Formula & Symmetry & Case & Functional & Remark & Result & observed \\
\hline
orthorhombic Sb$_2$Se$_3$ & - & gap: HSE06, wavelength: 589, thickness: 500 & r2SCAN+rVV10 with independent particles and HSE06's gap & - & independent-particle electronic dielectric constant 15.16 & electronic permittivity = 15.1 (Sb2S3 type, single crystal, along c, 300 K, infrared reflectivity) \\
orthorhombic VMnB$_2$ (vanadium manganese boride) & Pmc2$_1$ & - & r²SCAN & - & atomic volume 9 A^3/atom & - \\
NiPd2Be3 & P4/mmm & - & r²SCAN & - & bulk modulus 191 GPa & - \\
CeIr2Ge2 & P4/nmm & - & r²SCAN & - & atomic volume 18 A^3/atom & volume = 18.14 Å³/atom (diffraction) \\
alpha-AlCuCl$_4$ & - & - & PBE & - & E$_{form}$ -1.2 eV atom⁻¹ & - \\
monoclinic CuMnInTe$_3$ (copper manganese indium telluride) & Cm & - & r²SCAN & - & calculated E$_g$ 1.0 eV & - \\
Li3Fe2O5 & C2/m & - & r2SCAN+U & - & E$_{form}$ -1.9 eV atom⁻¹ & - \\
cubic Ra$_2$TiTaO$_6$ (radium titanium tantalum oxide) & Fm$\bar{3}$m & - & HSE06 & - & magnetic moment per atom 0.0 Bohr magnetons per atom & - \\
orthorhombic ThCoB$_4$ (thorium cobalt boride) & Cmmm & - & r²SCAN & - & magnetic moment per atom 0.0 Bohr magnetons per atom & - \\
tetragonal La$_2$WO$_6$ (lanthanum tungsten oxide) & I$\bar{4}$2m & - & PBE & - & magnetic moment per atom 0.0 Bohr magnetons per atom & - \\
triclinic Re$_3$Se$_3$SBr & P$\bar{1}$ & - & r2SCAN+rVV10 & - & E$_{form}$ -0.5 eV atom⁻¹ & - \\
CsCr2OS2 & P4/mmm & - & r²SCAN & - & atomic volume 20 A^3/atom & - \\
Mn2SnS4 & Cmmm & - & r²SCAN & - & max. AM spin splitting 0.33 eV; average altermagnetic spin splitting 0.079 eV; energy of the lowest non-altermagnetic order relative to the lowest altermagnetic order 0.6 meV per magnetic atom & - \\
tetragonal HoOBr & P4/ncc & - & HSE06 & 4f levels left out & calculated E$_g$ 5.8 eV & - \\
orthorhombic MnSe$_2$ (manganese selenide) & Pnnm & double counting: following, kelvin: 600 & PBEsol+DMFT at 600 K, paramagnetic & - & DMFT band gap in the paramagnetic phase 0.9 eV; largest dynamically screened local magnetic moment along a single axis in the paramagnetic phase (DMFT) 4.7 μ_B; largest unscreened (instantaneous) local moment along one axis within DMFT 4.76 μ_B & - \\
trigonal Ni$_{19}$O$_{20}$ (nickel oxide) & P$\bar{3}$m1 & - & r2SCAN+U & - & atomic volume 9 A^3/atom & - \\